Calculations on the (110) surface of La2Ti2O7 (C2/m) (11.6 Å film) with vdW-DF2 (remark: doubtful: it includes the strain energy of another functional's geometry) yield a surface energy of 0.80 J/m².
Calculations on a neutral Sc vacancy in ScZnGaAl (Pmmm) (32-atom cell) with r2SCAN+rVV10 yield a density of states within about 0.4 eV of the Fermi level of 0.350 states/eV per atom.
Calculations on W2Co2NiRh (C2) with HSE12s yield a density of states within about 0.4 eV of the Fermi level of 0.544 states/eV per atom.
With MACE-MPA-0 (machine-learned potential), we obtain for neutral antisite Zn on the Ag sublattice (Zn(Ag)) (site 5 of 5) in Ag12Zn3Sn (P4/mmm) (32-site supercell, all Δμ = 0 relative to the elemental phases) a formation energy of 0.03 eV.
Calculations on Y3Pd2Zn (P-3m1) with PET-MAD-S 1.6 (machine-learned potential) yield a volume of 21.7 Å³ per atom.
Calculations on dolerophanite (Cu2SO5) with r²SCAN yield a density of 4.150 g/cm³, a mean distance to the nearest neighbour of 1.630 Å, a lattice constant a of 9.358 Å, a lattice constant b of 6.359 Å, a lattice constant c of 7.654 Å and a β of the conventional cell of 122.8 °. In experiments on it, the density is 4.171 g/cm³ (dolerophanite, 298 K, X-ray diffraction) and a = 9.37, b = 6.319, c = 7.639 Å (on the paper's own axes).
Calculations on a neutral Cu vacancy (site 1 of 4) in MgCu8In3 (P3m1) (36-atom cell) with r2SCAN+SOC yield a density of states within about 0.4 eV of the Fermi level of 0.279 states/eV per atom.
Calculations on the (010) facet of Cs2AgCuO4 (Amm2) (t_film = 10.4 Å) with HSE06 yield an electron affinity of 1.97 eV.
With r²SCAN, we obtain for ordered AlP0.5As0.5 (I-42d) a bulk modulus of 84 GPa.
Calculations on Fe2CoRu5Ga8 (I4/mmm) with r²SCAN (remark: doubtful) yield a magnetic moment of 0.27 μB per atom.
Calculations on the (110) facet of Ga2V2O7 (C2/m) (t_film = 14.6 Å) with r²SCAN yield an ionization energy of 4.70 eV.
Calculations on a (010) thin film of MgSc3Zn (~10 Å slab cut parallel to the {001} planes of the tetragonal parent structure) with HSE06 yield a work function of 3.32 eV.
Calculations on the (11-20) facet of trigonal lithium hexafluorozirconate (t_film = 7.5 Å) with HISS yield a theoretical smallest direct gap of 7.493 eV.
Calculations on PtCo2CuRu4 (P4mm) with PBEsol+DMFT yield a theoretical band gap of 0.00 eV.
With rev-vdW-DF2, we obtain for the (11-20) surface of Hf2CSe (P63/mmc) (6.8 Å film) a density of states within about 0.2 eV of the Fermi level of 0.648 states/eV per atom.
Calculations on In6PSb5 (C2/m) with MACE-MPA-0 (machine-learned potential) yield a lowest optical phonon at the zone centre (negative if imaginary) of 27.78 cm⁻¹.
Calculations on Sn3WSe8 (P-3m1) with LDA+SOC yield a density of states within about 0.4 eV of the Fermi level of 0.490 states/eV per atom.
Calculations on a Sb dopant on a S site (Sb(S)) (site 4 of 4) in VSn3S4Te4 (P3m1) (substituted fraction x = 1/12) with PBEsol+DMFT (remark: doubtful: the cells may differ in a second way, such as a distortion that only some of them made, so their differences needn't come from the stated change) yield a largest lasting moment of a d shell in the paramagnet of 1.481 μB and a largest instantaneous moment of a d shell of 2.294 μB.
With BEEF-vdW, we obtain for the (11-20) facet of TiPd2In (P63/mmc) (t_film = 8.7 Å) (remark: doubtful: it includes the strain energy of another functional's geometry) a surface energy of 1.38 J/m².
With optB88-vdW, we obtain for a Bi dopant on a Te site (Bi(Te)) in HfSTe (P-3m1) (substituted fraction x = 1/8) a density of states within about 0.4 eV of the Fermi level of 0.316 states/eV per atom.
With PET-OMat-S (machine-learned potential), we obtain for CePd2Al3In5 (Cm) a shear modulus (Hill average) of 26.37 GPa, a Young's modulus (Hill average) of 70.10 GPa, a highest zone-centre vibration of the computed cell of 281.6 cm⁻¹, an energy of mixing from CePd2Al8 and CePd2In8 in the C2/m structure of 47.41 meV/atom, a Poisson's ratio (Hill average) of 0.329 and a longitudinal speed of sound in a polycrystal of 3.841 km/s.
Calculations on the (100) facet of K2HgGeSe4 (I-42m) (t_film = 11.9 Å) with HISS yield an ionization energy of 6.34 eV.
Calculations on neutral antisite Se on the W sublattice (Se(W)) (site 1 of 3) in W3ReS4Se4 (Pmm2) (24-atom supercell) with TM yield a density of states within about 0.4 eV of the Fermi level of 0.411 states/eV per atom, a net spin moment of the cell of 0.046 μB and a largest spin moment on one atom of 0.024 μB.
With r²SCAN, we obtain for the (10-10) surface of Pt3GeBi5 (P31m) (22.7 Å film) a mean distance to the nearest neighbour of 2.634 Å, a distance between the film's outermost nuclei of 21.20 Å and a shortest distance between two atoms of 2.423 Å.
With MGGAC, we obtain for a two-dimensional structure of ordered InTe0.5Se0.5 (Cm) (2L) (remark: doubtful) an ionization energy of 5.71 eV.
With r²SCAN, we obtain for a Zn dopant on a Pd site (Zn(Pd)) (site 3 of 4) in keithconnite (Pd20Te7) (substituted fraction x = 1/20) a density of states within about 0.4 eV of the Fermi level of 0.415 states/eV per atom.
With r²SCAN, we obtain for a neutral missing H atom (V(H)) (site 2 of 2) in K4H3F (I4/mmm) (32-atom supercell) a theoretical widest gap near the Fermi level of 2.416 eV and a theoretical gap between filled and empty levels of 0.899 eV.
With r²SCAN, we obtain for a neutral Pd-on-Si antisite in Pd8Si2P (P-1) (33-atom cell, from the pure elements) a formation energy of 2.94 eV.
With PBEsol, we obtain for TaNbMnB4 (Imm2) a volume of 9.5 Å³ per atom.
With HSE06, we obtain for Si substituting for P (next to 1 Al and 3 Ga) in Ga2AlBP4 (P3m1) (1 in 16) a theoretical gap between filled and empty levels of 0.000 eV.
With r²SCAN, we obtain for Mn3Ga2Al2 (C2/m) a shortest distance between two atoms of 2.605 Å.
Calculations on a La dopant on a Sr site (La(Sr)) in Sr2MgAg (Fm-3m) (substituted fraction x = 1/16) with rSCAN yield a density of states within about 0.4 eV of the Fermi level of 0.794 states/eV per atom.